DFT results

1. Cd2 S1 Se1 Te1 Zn1 (space group Cc, #9): Stillinger-Weber (force field) speed of sound (shear waves, polycrystal) 2.352 km s⁻¹, elastic Debye temperature θD 260.6 K
2. In5NP4 (space group I-4): PET-OMAD-S (machine-learned potential) (remark: without LO-TO splitting) highest optical phonon frequency at Γ 477 1/cm
3. α-PbO2-type GeO2 (space group Pbcn): PET-OMAD-S (machine-learned potential) lowest zone-center optical phonon frequency (negative if imaginary) 189.0 1/cm
4. Ba4 O8 Sr2 Zr1 (space group I4/mmm, #139): SevenNet-0 (machine-learned potential) B0 77 GPa
5. Cu2 Fe1 Pd1 (space group P4mm, #99), +2% uniaxial strain along [100]: MGGAC average DOS within approximately ±0.2 eV of the Fermi level 0.515 states/eV per atom, Fermi velocity averaged over the Fermi surface 4.733 10⁵ m/s, spin polarisation in the vicinity of the Fermi level -47.50 %, maximum spin magnetic moment on a single atom 3.204 Bohr magnetons
6. Au2 Cd1 Se1 Si1 Te3 (space group Cm, #8): DFT-r2SCAN cell volume per atom 29.3 A^3/atom
7. Al6 Ti2 Y1 (space group P6/mmm, #191), on the lattice of YSc2Al6: DFT-HSE06 average DOS within approximately ±0.2 eV of the Fermi level 0.401 states/eV per atom
8. Mg5 Se2 Te3 (space group I-4m2, #119), +0.8% uniaxial strain along [001]: optB88-vdW cell volume per atom 30.8 A^3/atom
9. Ca1 Cu2 P1 (space group I-4m2, #119): DFT-r2SCAN ΔHf -0.50 eV atom⁻¹
10. tetragonal YC2 (space group I4/mmm, #139), +2% uniaxial strain along [110]: DFT-HSE06 calculated band gap Eg 0.00 eV; vs measured: unstrained YC2 (I4/mmm): band gap 0 eV (a metal, no gap)
11. BaCaBiTaO6 (space group R3): MACE-MPA-0+D3(BJ) (machine-learned potential) cell volume per atom 15.2 A^3/atom
12. Ba2 I6 Rb1 Tl1 (space group R3, #146): PET-MAD-S 1.6 (machine-learned potential) (remark: without LO-TO splitting) highest optical phonon frequency at Γ 101 1/cm
13. Ca1 Cu1 Zn2 (space group R3m, #160): r2SCAN+SOC ΔHf -0.22 eV atom⁻¹
14. Bi2 Hf1 O6 Sr1 (space group R3, #146), at 3 GPa: SevenNet-l3i5 (machine-learned potential) (remark: without LO-TO splitting) highest optical phonon frequency at Γ 612 1/cm
15. Cs4 Pb1 Sb4 Sn3 (space group P3m1, #156): PET-MAD-S 1.6 (machine-learned potential) B0 20 GPa
16. Ti4AuC2S (space group P-6m2): OFR2 (remark: doubtful: it includes the strain energy of another functional's geometry) ΔHf -1.09 eV atom⁻¹